H4 Li1 Pd4 in I4/m
functional: r²SCAN
ρ(300 K): 28.1 uOhm cm

As1 Ge1 Nb1 in P4/nmm
functional: r²SCAN
ρ(300 K): 62.1 uOhm cm

Au2 Rb1 Sb2 Sr1 in P-3m1
functional: PBEsol
ρ(300 K): 21.3 uOhm cm

Al3 Au3 Os2 in P4/mmm
functional: PBEsol
ρ(300 K): 13.9 uOhm cm

V2AlC MAX phase in P63/mmc
functional: r²SCAN
ρ(300 K): 18.5 uOhm cm
observed: resistivity 80 μΩ cm (polycrystal, 295 K, four-probe)

Al2 Ba1 Pd2 in I4/mmm
functional: PBEsol
ρ(300 K): 15.3 uOhm cm

Sc3SnB in Pm-3m
functional: r²SCAN
ρ(300 K): 55.8 uOhm cm

Sr1 Zn5 in P6/mmm
functional: PBEsol
ρ(300 K): 14.7 uOhm cm